ordered LaAs0.5Sb0.5 (R-3m)
functional: PBEsol
density of states within about 0.4 eV of the Fermi energy: 0.220 states/eV per atom

OSc2 (I4_1/amd)
functional: HSE06
calculated band gap: 0.00 eV

33R-SiC (R3m), +3% biaxial strain in the (0001) plane
functional: PBEsol
calculated band gap: 1.68 eV
observed: unstrained SiC (33R, R3m): band gap = 3.0 eV (4.2 K)

Cu2O4Si (I-42d), +0.8% (001) biaxial strain
functional: r²SCAN
density of states within about 0.4 eV of the Fermi energy: 0.406 states/eV per atom
near-EF spin polarization: -79.24 %
largest local magnetic moment (spin contribution): 0.703 Bohr magnetons
strain energy: 0.405 meV/atom
mean biaxial stress (tension positive): 0.577 GPa

AgAl4Mg (C2/m), +1.6% (001) biaxial strain
functional: mBEEF
remark: doubtful
strain energy: 1.927 meV/atom

CdPd (Pnma)
functional: SG4
cell volume per atom: 16.7 Å3/atom
observed: CdPd (P4/mmm): volume = 16.64 Å³/atom (diffraction)

B4N3P (Pm)
functional: r²SCAN
density: 3.292 g/cc
mean nearest-neighbor separation: 1.628 Å
length of lattice vector a: 4.540 Å
cell length b: 2.715 Å
c: 4.757 Å
β (conventional cell): 90.15 °

PoSe4Te (P2/m), applied [100]–[010] shear of +1.8%
functional: LDA
remark: without LO-TO splitting
highest Γ-point phonon frequency: 210 1/cm